{"compound": "beta-Sn3N4", "space_group": "P63/m", "system": "+1.5% uniaxial strain along [0001]", "method": "SevenNet-l3i5+D3(BJ) (machine-learned potential)", "mean atomic volume [A^3/atom]": 17.1}
{"compound": "SOD-magnesium oxide", "method": "HSE06", "computed band-gap energy [eV]": 4.43, "measured": "MgO (Fm-3m): band gap = 7.8 eV"}
{"compound": "BaPbTi2O6", "space_group": "Pmm2", "system": "+0.8% biaxial strain in the (010) plane", "method": "HSE06", "computed band-gap energy [eV]": 3.29}
{"compound": "monoclinic ordered NiSi0.75Ge0.25", "space_group": "Pm, no. 6", "system": "-2.25% (010) biaxial strain", "method": "PBEsol", "density of electronic states g(E) within roughly 0.2 eV on either side of the Fermi level [states/eV per atom]": 0.263}
{"compound": "ScPb2TaO6", "space_group": "Amm2", "method": "HSEsol", "computed direct gap Eg,dir [eV]": 3.876}
{"compound": "cubic NiCr2O4 (nickel chromite)", "space_group": "Fd-3m, no. 227", "system": "+1.5% (001) biaxial strain", "method": "r2SCAN", "mean atomic volume [A^3/atom]": 10.2, "measured": "unstrained NiCr2O4 (Fd-3m): volume = 10.24 Å³/atom (302 K, diffraction)"}
{"compound": "hexagonal Mo1 S4 Ta1", "space_group": "P-6m2, no. 187", "system": "under +2.25% shear between [1-100] and [11-20]", "method": "SCAN", "computed band-gap energy [eV]": 0.00}
{"compound": "CoZnO2", "space_group": "R-3m", "system": "started as C2/m", "method": "PBE", "computed band-gap energy [eV]": 0.00}
{"compound": "trigonal Mo1 S2 Se2 Ti1", "space_group": "P3m1, no. 156", "system": "ε_[11-20] = +1%, uniaxial", "method": "LDA", "strain energy per atom [meV atom⁻¹]": 0.920, "tension-positive uniaxial stress [GPa]": 1.536}
{"compound": "orthorhombic Ni2 Pd1 Pt1", "space_group": "Pmmm, no. 47", "method": "revPBE", "net spin moment [μB/atom]": 0.54}
{"compound": "rhombohedral B5 N6 Sc1", "space_group": "R32, no. 155", "system": "under an applied pressure of 1.5 GPa", "method": "PBE+D3(BJ)", "hole effective mass (harmonic mean over directions) [m₀]": 2.637}
{"compound": "orthorhombic Au1 Sn4", "space_group": "Ccce, no. 68", "system": "ε_[001] = +1.2%, uniaxial", "method": "PET-OMAD-S (machine-learned potential)", "mean atomic volume [A^3/atom]": 24.9, "measured": "unstrained Au1 Sn4 (Aea2): volume = 24.84 Å³/atom (diffraction)"}